Calculated properties

## (110) zinc-blende AlAs surface [F-43m, No. 216], t_film = 10.0 Å
vdW-DF results
electron affinity χ: 4.1 eV
measured: AlAs (zincblende, F-43m): electron affinity 3.5 eV (298 K)

## (100) KAg2AsO4 surface [I-42m, No. 121], t_film = 14.7 Å
PBE+D3 results
electron affinity χ: 4.7 eV

## (100) HfO2 surface [Pca2_1, No. 29], t_film = 10.4 Å
DFT-PBEsol results
electron affinity χ: 3.1 eV
measured: HfO2 (phase not stated): electron affinity 2.7 eV

## (11-20) PbCdTe2 surface [R-3m, No. 166], t_film = 6.7 Å
DFT-PBE results
electron affinity χ: 4.5 eV

## LiAg2Br3 [Cmmm], (010) surface, 8.4 Å film
hybrid DFT (HSE06) results
electron affinity χ: 3.5 eV

## ordered W0.5Mo0.5O3 [Pmc2_1, No. 26], sheet, 2-layer stack
rev-vdW-DF2 results
remark: doubtful
electron affinity χ: 8.4 eV

## (11-20) Hg2AsI surface [R3m, No. 160], t_film = 6.7 Å
DFT (r2SCAN) results
electron affinity χ: 3.7 eV

## (110) Li2ClF surface [P4/mmm, No. 123], t_film = 9.5 Å
DFT-PBEsol results
remark: doubtful: the cells may differ in a second way, such as a distortion that only some of them made, so their differences needn't come from the stated change
electron affinity χ: 1.4 eV

## (110) chalcopyrite AgGaS2 surface [I-42d, No. 122], t_film = 5.9 Å
HSE06@PBE results
electron affinity χ: 4.1 eV

## (11-20) ordered Sc0.5Ga0.5N surface [P3m1, No. 156], t_film = 6.7 Å
DFT (LDA) results
electron affinity χ: 2.8 eV

## (100) HgMg2SeTe2 surface [Imm2, No. 44], t_film = 6.7 Å
DFT-PBE results
electron affinity χ: 3.7 eV

## W2S3Se [P21/m], sheet, 2 layers
HSEsol results
electron affinity χ: 4.0 eV

## (11-20) In2AlAs2Sb surface [P3m1, No. 156], t_film = 8.6 Å
hybrid DFT (HSE06) results
electron affinity χ: 3.7 eV

## (111) c-Si surface, 9.4 Å thick hydrogen-passivated film
DFT (LDA) results
electron affinity χ: 3.9 eV

## WSSe [Cm, No. 8], sheet, 2-layer stack
rev-vdW-DF2 results
remark: doubtful
electron affinity χ: 3.9 eV

## (010) β-LiAsSe2 surface, t_film = 13.5 Å
r2SCAN+D3(BJ) results
electron affinity χ: 4.6 eV

## (110) ordered Mg0.5Zn0.5O surface [P4/mmm, No. 123], t_film = 10.6 Å
DFT (LDA) results
electron affinity χ: 3.6 eV

## (110) NaCl-type NaBr surface, t_film = 4.3 Å
PBE+D4 results
electron affinity χ: 2.3 eV
measured: NaBr (Fm-3m): electron affinity 0.4 eV (experimental parameter quoted from the review by Poole et al.)

## Al2Se3 [Cc], (010) surface, 10.0 Å film
PBEsol+D3 results
electron affinity χ: 4.1 eV

## (10-10) KAlMo2O8 surface [P-3m1, No. 164], t_film = 9.7 Å
DFT-PBE results
electron affinity χ: 5.8 eV

## InGaAl2Sb4 [Cm], (010) surface, 11.0 Å film
rSCAN results
electron affinity χ: 4.1 eV

## Cs2Ga2Br3Cl3 [Fmm2], (110) surface, 11.3 Å film
DFT (r2SCAN) results
electron affinity χ: 4.6 eV

## SiO2 [Pna21], (010) surface, 14.3 Å film
PW91 results
electron affinity χ: 4.3 eV
measured: SiO2 (amorphous): electron affinity 0.9 eV (298 K)

## (110) Pb3SeTe2 surface [I4/mmm, No. 139], t_film = 12.7 Å
PBE+rVV10L results
electron affinity χ: 3.6 eV